Formula	Space group	System	experiment	Method	V/N [Å^3/atom]
stishovite (silica)	-	-	volume 7.77 Å³/atom (300 K, diffraction)	GGA-PBEsol	7.9
Ga2NP	P-6m2	-	-	optB88-vdW	20.8
PtLi2C2	No. 164	-	-	SevenNet-0 (machine-learned potential)	14.3
HfSi3C2Ge2	No. 156	at 12 GPa	-	PET-OMat-S (machine-learned potential)	13.9